1. Zr3Pt2NiGe3 [P3m1], on the lattice of Ti3Pt2NiGe3: DFT (PBEsol) orientationally averaged effective hole mass (harmonic average) 0.802 m₀
2. W3MoS8 [Imm2], -0.5% uniaxial deformation along [100]: r²SCAN+rVV10 calculated band gap 1.0 eV [measured: Mo0.25W0.75S2 (alloy, P63/mmc): band gap = 2.27 eV (1 layer, 300 K, scanning tunnelling spectroscopy)]
3. CrSrO2 [P4/mmm], -1% (100) biaxial strain: DFT (PBEsol) largest atomic spin magnetic moment 2.765 μB, energy relative to the unstrained structure 2.448 meV atom⁻¹, average of the two in-plane principal stresses (tension taken as positive) -2.792 GPa
4. NiCrHf2 [P4/mmm], at the lattice parameters of Hf2CrPt: r2SCAN meta-GGA (remark: doubtful) net spin moment 0.3 μB/atom
5. Co2CuIn2 [I4/mmm], +1.2% uniaxial strain along [100]: vdW-DF2 net spin moment 0.6 μB/atom
6. Sr2TeSe [P4/mmm]: r²SCAN+rVV10 calculated band gap 1.2 eV
7. InGaMgO4 [R3m]: r2SCAN meta-GGA (remark: doubtful) orientationally averaged effective hole mass (harmonic average) 2.794 m₀
8. α-TeO2 [P41212], +2% uniaxial strain along [001]: HSE06 hybrid DFT calculated band gap 4.2 eV [measured: unstrained TeO2 (α, P41212): optical gap = 3.75 eV]